Calculated properties

According to vdW-DF-cx, cotunnite-type lead(II) bromide (Pnma) has a formation energy per atom of -0.91 eV/atom. In experiments on it, the formation enthalpy is -66.2 kcal/mol, or -0.957 eV/atom (PbCl2 type, 298 K).
At the PBEsol level, defect chalcopyrite HgIn2Te4 shows a formation energy per atom of -0.26 eV/atom.
According to r2SCAN, calcium tin oxide (Pnma) has a cohesion energy of 5.27 eV/atom.
At the r2SCAN level, Cs2Hg6S7 (P4_2nm) shows a formation energy per atom of -0.53 eV/atom.
According to B3LYP, CsTa3O6(SeO3)2 (P-3m1) has a calculated bandgap of 4.44 eV.
At the r2SCAN0 level, kieserite-type FeSO4·H2O shows an elastic stiffness c33 of 69.1 GPa, an elastic stiffness c44 of 24.6 GPa and an elastic stiffness c66 of 31.3 GPa.
According to SCAN, cubic perovskite cesium calcium chloride has a formation energy per atom of -2.64 eV/atom.
According to B3LYP, demicheleite-(Cl) (bismuth sulfide chloride) (remark: it relaxed far from the starting structure) has a calculated Eg (direct) of 3.00 eV. As measured, it has a band gap of 1.89 eV (experimental value quoted from Springer Materials).
At the PBE+D3 level, YbCd6 (I23) shows a formation energy per atom of -0.20 eV/atom.
According to mBJ, ceria (cerium dioxide) (based on the r2SCAN crystal structure) has a calculated bandgap of 2.02 eV. As measured, it has a band gap of 3.2 eV (fluorite, single crystal, UV-visible absorption).
According to PBEsol, hexagonal niobium disilicide has a V/N of 14.4 Å^3/atom. When NbSi2 (P6222) is measured, the volume is 14.60 Å³/atom (diffraction).
At the BLYP level, C15 NdIr2 shows a lattice parameter a of 7.823 angstrom. Measurements on it find a = 7.605 Å (C15 Cu2Mg type).